Calculated properties

[DFT (PBEsol)] Au2Cu [Cmcm, No. 63], ε_biax = +1% in the (001) plane: calculated band gap = 0.00 eV
[r2SCAN meta-GGA] BaBiBS4 [C2/m]: lattice constant a = 15.14 Å, lattice constant b = 6.267 Å, lattice constant c = 7.671 Å, density = 4.517 g/cm³, mean distance to the nearest neighbour = 2.207 Å, β of the conventional cell = 101.3 ° [experiment: a = 14.989, b = 6.246, c = 7.559 Å (single crystal, 293 K, single-crystal diffraction, on the paper's own axes)]